{"formula": "GaN (gallium nitride)", "sg": "P4_2/mnm", "xc": "r2SCAN+D3(BJ)", "remark": "doubtful: it includes the strain energy of another functional's geometry", "formation energy [eV/atom]": -0.6, "experimental value": "GaN (P63mc): formation enthalpy = -130 kJ/mol (a quantity whose measured values have been debated)"}
{"formula": "LiAlSe2", "sg": "R-3m", "xc": "DFT (PBEsol)", "hole mass (harmonic mean over directions) [m_e]": 0.484, "shear modulus (Hill average) [GPa]": 38.83, "Young's modulus (Hill average) [GPa]": 93.72, "elastic constant C11 [GPa]": 134.6, "elastic constant C12 [GPa]": 32.74}
{"formula": "Sc-Ti-V-Ni compound Sc4TiVNi6", "sg": "C2/m", "xc": "PET-OMat-S (machine-learned potential)", "remark": "without LO-TO splitting", "highest zone-center phonon frequency [cm-1]": 273}
{"formula": "ordered Si0.5Ge0.5O2", "sg": "Pnc2", "xc": "DFT (PBEsol)", "remark": "without LO-TO splitting", "highest zone-center phonon frequency [cm-1]": 843}